| formula | symmetry | system | theory | remark | result | measured |
|---|---|---|---|---|---|---|
| AlGa<sub>2</sub>In<sub>3</sub>As<sub>6</sub> | Pmm2 | neutral Al on the Ga site, 24-atom cell | HSEsol | - | calculated max. energy gap near E<sub>F</sub> 0.972 eV; calculated energy gap between occupied and unoccupied states 0.972 eV | - |
| (110) AlCu<sub>3</sub>Co surface | I4mm | 7.5 Å film | r2SCAN | - | net magnetic moment μ 0.39 μB/atom | - |
| monoclinic wolframite-type CuWO4 | P2/c | (010) surface, 11.0 Å film | HSEsol | not the ground state | calculated band gap E<sub>g</sub> 2.66 eV | bulk CuWO4 (triclinic, wolframite-related, P-1): band gap = 2.3 eV (300 K, optical absorption) |
| GaFeSc<sub>4</sub> | C2/c | - | PBEsol | without LO-TO splitting | highest-frequency Γ mode without LO–TO splitting 277 1/cm | - |
| spinel FeLu<sub>2</sub>S<sub>4</sub> | - | Br dopant on a S site, 1 in 16 | PBEsol | - | length of lattice vector a 10.67 angstrom; average distance from the impurity site to its closest neighbour 2.638 angstrom; relative change in mean atomic volume 1.089 % | - |
| IrSr<sub>3</sub>N<sub>3</sub> | P6<sub>3</sub>/m | neutral interstitial O atom, 28-atom cell, from the pure elements | rMS-RPBEl | doubtful: it includes the strain energy of another functional's geometry | defect formation energy -3.95 eV | - |
| PdTi<sub>2</sub>SiGe | Pmc2<sub>1</sub> | - | PET-OMAD-S (machine-learned potential) | - | G<sub>VRH</sub> 80.26 GPa; polycrystalline Young's modulus (Hill) 203.0 GPa; highest Gamma-point phonon wavenumber of the calculated cell 407.0 1/cm; enthalpy of mixing ΔH<sub>mix</sub> from the P4/mbm end members Ti<sub>2</sub>PdSi<sub>2</sub> and Ti<sub>2</sub>PdGe<sub>2</sub> 0.635 meV/atom; VRH Poisson's ratio 0.265; polycrystalline longitudinal sound velocity 6.107 km/s | - |
| RhP3 | Im-3 | - | r2SCAN+SOC | - | average DOS within approximately ±0.4 eV of the Fermi level 0.121 states/eV per atom | - |